| Compound | Symmetry | System | Method | Remark | Result | lab value |
|---|---|---|---|---|---|---|
| Sr2ZnO2I2 | I4/mmm, No. 139 | 2D sheet, 3 monolayers | HISS+SOC | - | calculated minimum direct energy gap 4.347 eV; directionally averaged hole effective mass (harmonic mean) 0.455 m_0 | - |
| CdBiS2Cl | C2/m | - | r²SCAN | - | calculated minimum direct energy gap 2.161 eV | - |
| ZnSe | R3m | (11-20) surface, 8.0 Å film | r²SCAN | - | calculated minimum direct energy gap 2.564 eV | bulk ZnSe (F-43m): band gap = 2.8 eV (0 K) |
| Mg3S2Se | Immm, No. 71 | - | MS-PBEl | - | calculated minimum direct energy gap 2.845 eV | - |
| CsAsF4 | C2, No. 5 | - | HSE06 | - | calculated minimum direct energy gap 6.287 eV | - |
| PdF4 | Cmce | sheet, 1 layer | HSE06+D3(BJ) | doubtful | calculated minimum direct energy gap 0.792 eV | - |
| CsHgBrI2 (100) | P21/m, No. 11 | film 7.8 angstroms in thickness | GW (G0W0@PBEsol) | - | calculated minimum direct energy gap 5.212 eV | - |
| Ba5Bi2O2 | C2/m | (110) surface, 10.3 Å film | HSE12 | - | calculated minimum direct energy gap 1.115 eV | - |
| cesium iridium fluoride Cs3IrF6 | C2/m, No. 12 | - | HSEsol+SOC | - | calculated minimum direct energy gap 3.965 eV | - |
| perovskite CdSnO3 (100) | - | film 5.6 angstroms in thickness | HSEsol | - | calculated minimum direct energy gap 2.461 eV | bulk CdSnO3 (Pnma): band gap = 3.0 eV (powder) |
| In3Ga2As2Sb3 (11-20) | R3m, No. 160 | film 4.4 angstroms in thickness | GGA-PBEsol | - | calculated minimum direct energy gap 1.424 eV | - |
| cadmium mercury sulfide CdHg2S3 | Cmc21, No. 36 | - | HISS+SOC | - | calculated minimum direct energy gap 1.431 eV | - |
| cadmium selenide CdSe | P42/mnm, No. 136 | (001) surface plane, film 6.5 angstroms in thickness | HSE06 | - | calculated minimum direct energy gap 2.231 eV | bulk CdSe (wurtzite, P63mc): band gap = 1.73 eV (at Γ) |
| yttrium silver selenide YAgSe2 | P-3m1, No. 164 | (11-20) surface plane, film 8.0 angstroms in thickness | HISS | - | calculated minimum direct energy gap 3.039 eV | - |
| platinum tin sulfide PtSnS | Pca21, No. 29 | (100) surface plane, film 12.2 angstroms in thickness | HSE12 | - | calculated minimum direct energy gap 0.850 eV | - |
| ThTlTe2Br (010) | P21/m, No. 11 | film 8.9 angstroms in thickness | N12-SX | - | calculated minimum direct energy gap 2.428 eV | - |
| Ba2GeO4 | I4/mmm, No. 139 | - | GGA-PBEsol | - | calculated minimum direct energy gap 2.963 eV | - |
| BaBePH (11-20) | P3m1, No. 156 | film 6.0 angstroms in thickness | r²SCAN | - | calculated minimum direct energy gap 1.670 eV | - |
| yttrium indium selenide YInSe2 | R3m, No. 160 | - | EV93 | - | calculated minimum direct energy gap 2.029 eV | - |
| potassium indium bromide K4InBr5 | I4/m, No. 87 | (001) surface plane, film 13.1 angstroms in thickness | PBEsol+D3 | - | calculated minimum direct energy gap 3.511 eV | - |
| SrCaHgP2 | Cmc21 | - | sX-LDA | - | calculated minimum direct energy gap 0.885 eV | - |
| ReTe2 | P-1 | - | HSE12 | - | calculated minimum direct energy gap 1.488 eV | - |
| HgZn2S2Te | Imm2, No. 44 | - | HSE06 | - | calculated minimum direct energy gap 1.035 eV | - |
| Hg3STe2 (100) | Imm2, No. 44 | film 4.5 angstroms in thickness | vdW-DF-cx | - | calculated minimum direct energy gap 1.261 eV | - |
| Ba2CdAsBi (100) | Cmc21, No. 36 | film 9.4 angstroms in thickness | HSE06 | - | calculated minimum direct energy gap 0.745 eV | - |
| CdZn2S2Te | P3m1, No. 156 | - | HSE06 | - | calculated minimum direct energy gap 1.167 eV; directionally averaged hole effective mass (harmonic mean) 0.302 m_0 | - |
| Ga2Al2NP3 (11-20) | R3m, No. 160 | film 3.7 angstroms in thickness | r2SCAN+D3(BJ) | - | calculated minimum direct energy gap 2.666 eV | - |
| cesium bromide CsBr3 | R-3m, No. 166 | (11-20) surface plane, film 16.0 angstroms in thickness | HISS+SOC | - | calculated minimum direct energy gap 3.559 eV | - |
| Lu2Zr2O7 | C2/m | (110) surface, 10.9 Å film | HSE06 | - | calculated minimum direct energy gap 5.025 eV | - |
| lead sulfide PbS | P63/mmc, No. 194 | - | HSEsol | - | calculated minimum direct energy gap 0.228 eV | PbS (rocksalt, Fm-3m): smallest direct gap = 0.41 eV (300 K, direct) |
| ordered MoSe1.5Te0.5 | C2/m, No. 12 | 2D sheet, 2 monolayers | HSE06+D3 | - | calculated minimum direct energy gap 1.803 eV | MoSe1.5Te0.5 (alloy, P63/mmc): optical gap = 1.42 eV (1 layer, photoluminescence peak) |
| Fr2Se | Fm-3m | (110) surface, 8.9 Å film | HSE06 | - | calculated minimum direct energy gap 1.857 eV | - |